Simulation summary

compound & symmetry & experiment & method & V/N [Å³/atom] \\
\hline
Rb2TeCl6 & I4/m & Rb2TeCl6 (Fm-3m): volume = 29.66 Å³/atom (diffraction) & r²SCAN & 30.5 \\
Pb$_{2}$CaMoO$_{6}$ & C2/m & - & HSE06 & 14.2 \\